[r²SCAN] NiMo3Se8 [R-3, No. 148] (remark: doubtful): volume = 20 Å³ per atom
[rev-vdW-DF2] Sr2Au2PSb [Amm2]: volume = 26 Å³ per atom
[PET-OMAD-S (machine-learned potential)] CsAuCdSe2 [Cmme, No. 67], -0.75% biaxial strain in the (001) plane: volume = 30 Å³ per atom
[PET-OMat-S (machine-learned potential)] Co2Si [Fm-3m], -1% biaxial strain in the (001) plane: volume = 12 Å³ per atom [experiment: unstrained Co2Si (Pnma): volume 10.89 Å³/atom (diffraction)]
[r2SCAN+rVV10] ordered ZnS0.5Te0.5 [R3m, No. 160]: volume = 24 Å³ per atom
[r2SCAN+D4] ordered In0.2Ga0.8P0.2As0.8 [R3m, No. 160], +1.5% biaxial strain in the (0001) plane: volume = 24 Å³ per atom
[LDA] barium dioxide [I4_1/amd, No. 141]: volume = 23 Å³ per atom [experiment: BaO2 (I4/mmm): volume 16.33 Å³/atom (diffraction)]
[PET-OMat-S (machine-learned potential)] MgSO4 [I-4], -0.5% uniaxial strain along [001]: volume = 18 Å³ per atom [experiment: unstrained MgSO4 (Pnma): volume 11.39 Å³/atom (300 K, diffraction)]
[optB88-vdW] CsHgBrI2 [P21/m]: volume = 44 Å³ per atom
[r²SCAN] scandium sesquitelluride [C2/c, No. 15], at 4 GPa: volume = 28 Å³ per atom [experiment: Sc2Te3 (Fddd) at ambient pressure: volume 29.41 Å³/atom (298 K, diffraction)]
[HSE] cinnabar-type CdTe [P3121], +0.5% uniaxial strain along [1-100]: volume = 31 Å³ per atom [experiment: unstrained CdTe (F-43m): volume 34.01 Å³/atom (diffraction)]
[N12] L10 AuCu [P4/mmm, No. 123], -0.8% uniaxial strain along [001]: volume = 14 Å³ per atom [experiment: unstrained AuCu (P4/mmm): volume 14.39 Å³/atom (diffraction)]
[HSE] Li2Al [Cmmm, No. 65]: volume = 16 Å³ per atom
[r2SCAN+SOC] Zn2LaS3 [P-3m1, No. 164]: volume = 19 Å³ per atom
[rVV10] Ti2SSeTe2 [Pm]: volume = 25 Å³ per atom
[GGA-PBEsol] NaLiCdO2 [C2/m, No. 12], +0.75% biaxial strain in the (001) plane: volume = 13 Å³ per atom
[HISS] AgErTe2 [R-3m]: volume = 29 Å³ per atom
[PET-OMat-S (machine-learned potential)] LiTlC [F-43m, No. 216]: volume = 15 Å³ per atom
[rVV10] bromine(V) fluoride [Cmc2_1, No. 36] (remark: doubtful: it relaxed to a cell whose proportions differ from the given one's by over 8%): volume = 15 Å³ per atom
[PET-MAD-S 1.6 (machine-learned potential)] Nb3MoCN2 [Imm2]: volume = 12 Å³ per atom
[r²SCAN] BaCdBiBr [R-3m]: volume = 36 Å³ per atom
[HSE] CGe2Pb4Si [I-42m]: volume = 27 Å³ per atom
[GGA-PBEsol] CuTi2Sb2P [Cm, No. 8]: volume = 17 Å³ per atom
[MACE-MPA-0 (machine-learned potential)] Hf3TiP4 [P3m1], at 5 GPa: volume = 17 Å³ per atom
[r²SCAN] MnP-type NiSi [Pnma]: volume = 12 Å³ per atom [experiment: volume 12.15 Å³/atom (diffraction)]
[r²SCAN] InGa4N3As2 [R3m, No. 160]: volume = 16 Å³ per atom
[GGA-PBEsol] Mg2V4CN [P-3m1, No. 164]: volume = 13 Å³ per atom
[TM] CuPN2 [I-42d], +2.4% uniaxial strain along [001]: volume = 10 Å³ per atom
[r2SCAN+rVV10] LaZn3Al [I4mm, No. 107]: volume = 20 Å³ per atom
[HSE] Zr2VCN [C2, No. 5]: volume = 13 Å³ per atom
[HSE] V6IrNi [Pm-3, No. 200]: volume = 13 Å³ per atom
[PET-OMAD-S (machine-learned potential)] MgNiSc2 [P4/mmm, No. 123]: volume = 18 Å³ per atom